DFT results

At the r²SCAN level, CuLaCaSe$_2$S in No. 63 shows an electron band mass of 0.78 m_0.
At the r²SCAN level, Al$_3$Ga$_4$AgCa$_2$ in No. 115 shows a bare Drude plasma energy of 4.79 eV, a lowest principal unscreened plasma frequency of 2.24 eV, an energy of the lowest-lying plasmon of 13.26 eV, a solar absorptance at zero transmittance of 39 %, a visible transmittance T$_{vis}$ at a film thickness of 10 nm of 18 % and a hyperbolic bandwidth of 0.12 eV.
According to r²SCAN, GaIn$_6$Ca$_2$ in No. 65 has a N(E$_F$) of 0.45 per eV per atom.
According to HSE, Cs$_4$H$_2$S in No. 122 has a theoretical E$_g$ of 3.61 eV.
According to r²SCAN, Sn$_8$MgLa$_2$ in No. 123 has a number of 5p electrons per tin atom in filled states of 2.5 and an occupied Sn 5p band center relative to the Fermi level of -2.66 eV.
According to r2SCAN+U, alpha-Pu$_2$O$_3$ has an atomic volume of 16.9 A^3/atom. When Pu2O3 (P-3m1) is measured, the volume is 15.21 Å³/atom (diffraction).
According to HSE, SrPuN2 in R-3m has a theoretical E$_g$ of 1.16 eV.
At the r²SCAN level, Sc2Mn3Si in P63/mmc shows an enthalpy of formation of -0.37 eV atom⁻¹.
At the r2SCAN+rVV10 level, ScRbFr$_2$At$_6$ in No. 225 shows a zz component of the Fr electric-field-gradient tensor in its principal axis system of 0.00 ×10²¹ V/m², a zz component of the Rb electric-field-gradient tensor in its principal axis system of 0.00 ×10²¹ V/m², a zz component of the Sc electric-field-gradient tensor in its principal axis system of 0.00 ×10²¹ V/m², a zz component of the At electric-field-gradient tensor in its principal axis system of 36.3 ×10²¹ V/m² and an asymmetry parameter of the electric field gradient at At of 0.00.
At the r²SCAN level, MnSi$_2$ in No. 139 (remark: metallic, and in good metals electrons carry most of the heat) shows a K/μ of 1.25, a longitudinal acoustic velocity of 8.27 km/s, a shear wave velocity of 5.14 km/s, an average elastic wave velocity v$_m$ of 5.67 km/s, a Debye temperature (Θ$_D$) of 745 K and a minimum phonon thermal conductivity of 2.0 W/m·K.
At the r²SCAN level, ZnIr$_2$Hf$_3$ in No. 65 shows a ⟨V$_{Bader}$⟩(Hf) of 13.4 Å^3, a ⟨V$_{Bader}$⟩(Ir) of 23.9 Å^3 and a ⟨V$_{Bader}$⟩(Zn) of 16.8 Å^3.
At the r2SCAN+rVV10 shifted to the HSE06 gap level, I-AuBr in I41/amd shows a zero-frequency electronic refractive index of 2.36, a high-frequency dielectric constant of 5.58, a n at 589 nm of 2.52, an optical birefringence (λ → ∞) of 0.109, a birefringence (λ = 589 nm) of 0.158 and a photon energy hν at the 1 per micron onset of direct absorption of 2.52 eV.
At the r²SCAN level, AlSr$_2$BaO$_4$F in No. 140 shows a K/μ of 1.62, a longitudinal acoustic velocity of 5.87 km/s, a shear wave velocity of 3.41 km/s, an average elastic wave velocity v$_m$ of 3.79 km/s, a Debye temperature (Θ$_D$) of 459 K and a minimum phonon thermal conductivity of 1.2 W/m·K.
At the r²SCAN level, Zr$_6$PTe$_2$ in No. 189 shows a Zr 4d PDOS at E$_F$ (states/eV/Zr atom) of 1.44, a P 3p PDOS at E$_F$ (states/eV/P atom) of 0.13, a Te 5s PDOS at E$_F$ (states/eV/Te atom) of 0.018 and a Te 5p PDOS at E$_F$ (states/eV/Te atom) of 0.13.
According to r2SCAN+rVV10, C$_{14}$H$_{13}$NO$_3$S in No. 2 has an atomic volume of 9.2 A^3/atom.
At the r2SCAN+U level, TlCrP$_2$O$_8$ in No. 148 shows an absolute local spin moment on Tl including SOC of 0.20 Bohr magnetons, an absolute local spin moment on Cr including SOC of 1.71 Bohr magnetons and a total spin mag. moment incl. SO coupling of 1.00 μB per formula unit.
According to r2SCAN+U, Li$_3$MnSiO$_7$C in No. 11 has a zz component of the Mn electric-field-gradient tensor in its principal axis system of -2.45 ×10²¹ V/m², an asymmetry parameter of the electric field gradient at Mn of 0.30, a size of the Mn NMR quadrupolar coupling C$_Q$ of 19.6 MHz, a highest nuclear quadrupole resonance frequency of manganese of 5.77 MHz, a zz component of the Si electric-field-gradient tensor in its principal axis system of 1.83 ×10²¹ V/m² and an asymmetry parameter of the electric field gradient at Si of 0.17.
According to r2SCAN+rVV10 shifted to the HSE06 gap, Li$_2$Rb$_2$P$_2$S$_6$ in No. 12 has a photon energy hν at the 1 per micron onset of direct absorption of 3.85 eV, a theoretical E$_{onset}$ − E$_g$ of 0.36 eV, a photon energy hν at the 10 per micron onset of direct absorption of 4.61 eV, a coefficient of direct absorption for 589 nm light of 0.00 per μm and an ideal solar cell efficiency for a 0.5 μm thick absorber with direct absorption only of 0.2 %.
At the HSE level, ZnMgNa$_2$Sb$_2$ in No. 72 shows a theoretical smallest valence-to-conduction band separation at the same k-point of 1.21 eV, a theoretical band gap in the presence of spin-orbit coupling of 0.76 eV and a theoretical E$_g$^dir (with SOC) of 1.03 eV.
According to r²SCAN, TiZr$_3$Sb$_2$P$_2$ in No. 156 has an ε$_2$^inter(3 eV) of 19 and an ε$_2$^inter(5 eV) of 9.0.
According to r2SCAN+rVV10, La4RhPtBr2 in P2/m has a mean ε2 over 800–2500 nm (interband only, no Drude term) of 18.
According to r²SCAN, CoEuNaH$_6$ in No. 216 has a real part of the dielectric function at 633 nm of 3.3 and an imaginary part of the dielectric function at 633 nm of 0.84.
At the HSE level, Ce$_2$KBr$_8$ in No. 2 shows a theoretical energy gap for one spin direction of 4.51 eV.
At the r2SCAN+rVV10 level, SnLa$_2$CaO in No. 123 shows a net spin moment of 0.12 μ_B/atom.